In experiments on unstrained Bi1 O2 (C2/c), the optical gap is 2.0 eV (at an unstated temperature). Bi1 O2 (C2/c, #15) (-2.4% axial strain along [100] at fixed cross-section) was studied in r²SCAN+rVV10, where its calculated bandgap energy equals 1.69 eV.

Within r²SCAN+rVV10, Ba1 Ca1 Cd1 Zn1 (F-43m, #216) is found to have a density of states within about 0.2 eV of the Fermi energy of 0.778 states/eV per atom and an average electron speed at the Fermi level of 4.342 10⁵ m/s.